Simulation summary

crystal  symmetry  theory  remark  result  lab value
CaPrNi2O6  R32  r²SCAN  4f moments left out  largest atom-resolved magnetic moment 0.61 Bohr magnetons; magnetic polarization J 0.11 T; abs((N_↑ − N_↓)/(N_↑ + N_↓)) at E_F 100 %; energy gain of the FM state over the most stable alternative spin configuration 27 meV per magnetic atom  -
RbMnBi  P4/nmm  r²SCAN+rVV10  -  largest atom-resolved magnetic moment 4.37 Bohr magnetons; magnetic polarization J 0.00 T; energy gain of the FM state over the most stable alternative spin configuration -221 meV per magnetic atom  ordered moment = 4.24 μB (for Mn, at 4.2 K, by neutron diffraction, on a powder)
half-Heusler MnCuSb  -  r²SCAN  -  largest atom-resolved magnetic moment 4.19 Bohr magnetons; magnetic polarization J 0.00 T; abs((N_↑ − N_↓)/(N_↑ + N_↓)) at E_F 0.0 %; energy gain of the FM state over the most stable alternative spin configuration -46 meV per magnetic atom  ordered moment = 3.9 μB (cubic, for Mn, 4.2 K)
HgMnBr4  R-3m  r²SCAN+U+rVV10  the magnetic order is undecided  largest atom-resolved magnetic moment 4.59 Bohr magnetons; magnetic polarization J 0.34 T; energy gain of the FM state over the most stable alternative spin configuration 0.0 meV per magnetic atom  -
Y₃ZrTe₄  Pm-3m  r²SCAN  -  largest atom-resolved magnetic moment 1.21 Bohr magnetons; magnetic polarization J 0.00 T; abs((N_↑ − N_↓)/(N_↑ + N_↓)) at E_F 0.0 %; energy gain of the FM state over the most stable alternative spin configuration -143 meV per magnetic atom  -
Fe₃InN  Pm-3m  r²SCAN  -  largest atom-resolved magnetic moment 2.29 Bohr magnetons; magnetic polarization J 0.00 T; abs((N_↑ − N_↓)/(N_↑ + N_↓)) at E_F 0.0 %; energy gain of the FM state over the most stable alternative spin configuration -14 meV per magnetic atom  -
PaIr₂B₂C  I4/mmm  r²SCAN  -  largest atom-resolved magnetic moment 0.49 Bohr magnetons; magnetic polarization J 0.10 T; abs((N_↑ − N_↓)/(N_↑ + N_↓)) at E_F 50 %; energy gain of the FM state over the most stable alternative spin configuration 19 meV per magnetic atom  -
K5BaH2  P-3m1  r²SCAN+rVV10  -  largest atom-resolved magnetic moment 0.02 Bohr magnetons; magnetic polarization J 0.01 T; abs((N_↑ − N_↓)/(N_↑ + N_↓)) at E_F 3 %  -